Simulation summary

| Compound | Symmetry | System | observed | Method | Result |
|---|---|---|---|---|---|
| HCrSe2 | Cmcm | - | - | DFT-LDA | density of states within about 0.2 eV of the Fermi level 0.172 states/eV per atom; spin polarisation near the Fermi level 97.71 %; largest spin moment on one atom 3.240 μB |
| ZrNbN2 | P4/mmm | +1.5% uniaxial strain along [100], other dimensions held | - | DFT (PBE) | density of states within about 0.2 eV of the Fermi level 0.473 states/eV per atom; energy relative to the unstrained cell 3.409 meV/atom; uniaxial stress, positive in tension 6.515 GPa |
| rhombohedral NbAlCr2Se6 | R3 | - | - | revPBE | density of states within about 0.2 eV of the Fermi level 0.284 states/eV per atom; spin polarisation near the Fermi level -76.62 %; largest spin moment on one atom 2.551 μB |
| tetragonal Cu2SrSb2 | P4/nmm | (001)-plane biaxial strain: -0.5% | - | rev-vdW-DF2 | density of states within about 0.2 eV of the Fermi level 0.313 states/eV per atom; energy relative to the unstrained cell 0.147 meV/atom; mean in-plane stress, positive in tension -0.379 GPa |
| Bi2O2Te | I4/mmm | - | - | revTPSS | density of states within about 0.2 eV of the Fermi level 0.047 states/eV per atom |
| L12 AlTi3 | - | - | - | DFT (PBEsol) | density of states within about 0.2 eV of the Fermi level 0.941 states/eV per atom; mean Fermi velocity 2.364 10⁵ m/s |
| rhombohedral TaSe2 | R-3m | - | TaSe2 (P63/mmc): plasma energy = 0.746 eV (along c, from the spectral weight below 2,000 cm⁻¹, by infrared reflectivity, on a single crystal) | PBE+D3(BJ) | density of states within about 0.2 eV of the Fermi level 0.522 states/eV per atom; mean Fermi velocity 5.307 10⁵ m/s; Drude plasma energy (mean over directions) 4.493 eV; Drude plasma energy (in the basal plane) 5.249 eV; Drude plasma energy (along c) 2.333 eV; resistivity times mean free path, ρλ (mean over directions) 14.04 10⁻¹⁶ Ω m² |
| cubic Ni3CdO4 | Pm-3m | +1% uniaxial deformation along [111] | - | DFT-LDA | density of states within about 0.2 eV of the Fermi level 0.836 states/eV per atom |